Simulation summary

## monoclinic MoW2SiGe5 in C2, no. 5
PBE0 results
theoretical energy gap: 0.00 eV

## β-Sn3N4(0001) surface, 5.2 Å slab
PBE+D3(BJ) results
remark: doubtful: the gap is so narrow that the bands may be crossed or inverted
theoretical energy gap: 0.05 eV
observed: bulk Sn3N4 (Fd-3m): band gap = 1.6 eV (powder, soft X-ray absorption and emission spectroscopy)

## MgZn2O3 in Ama2
HSE06@PBE results
theoretical energy gap: 3.22 eV
observed: MgZn2O3 (alloy, P63mc): band gap = 3.99 eV (film, optical transmission)

## monoclinic GeSi2N4(010) surface in P2_1/m, no. 11, 5.9 Å slab
HSE06@PBE results
theoretical energy gap: 2.87 eV

## monoclinic TaYO4(010) surface in P2/c, no. 13, 16.1 Å slab
PBE0@PBE results
theoretical energy gap: 6.90 eV
observed: TaYO4 (P2/c): optical gap = 5.1 eV (at an unstated temperature, from absorption and luminescence, on a powder)

## tetragonal SnTiSr2O6 in I4/m, no. 87
r²SCAN0 results
theoretical energy gap: 5.49 eV

## hexagonal BP in P6_3/mmc, no. 194, 2D sheet, 2-layer
LDA results
theoretical energy gap: 0.46 eV
observed: bulk BP (F-43m): band gap = 2.1 eV (indirect)

## tetragonal BiNa in P4/mmm, no. 123
r²SCAN+rVV10 results
theoretical energy gap: 0.00 eV
observed: band gap = 0 eV (a metal, no gap)

## AlIn6, (100)-oriented film, thickness of about 12 Å, with substitution of the outermost In by Sn
PBEsol results
theoretical energy gap: 0.00 eV

## orthorhombic NbCrSe4 in Pmn2_1, no. 31, 2D sheet, 1 monolayer
rev-vdW-DF2 results
theoretical energy gap: 0.00 eV

## BN in P-6m2
rSCAN results
theoretical energy gap: 4.85 eV
observed: optical gap = 6.04 eV (deep-UV cryogenic micro-photoluminescence of the exciton)

## trigonal In6Sb3PAs2 in P3m1, no. 156
PBE results
theoretical energy gap: 0.00 eV

## Hg2ZnS2Se in P3m1, (11-20) surface, 6.2 Å film
HSE06+D4 results
theoretical energy gap: 1.98 eV

## tetragonal InAgSe2(110) surface, 4.3 Å slab
HSEsol results
theoretical energy gap: 2.78 eV
observed: bulk InAgSe2 (chalcopyrite, I-42d): band gap = 1.24 eV

## PtS, (101)-oriented film, thickness of about 9 Å, with substitution of the outermost S by Te
SCAN results
theoretical energy gap: 0.00 eV

## MgO in Fm-3m, (001) surface, 4.3 Å film
HSE06@PBE results
theoretical energy gap: 4.83 eV
observed: bulk MgO (rock-salt, Fm-3m): band gap = 7.8 eV (approximate)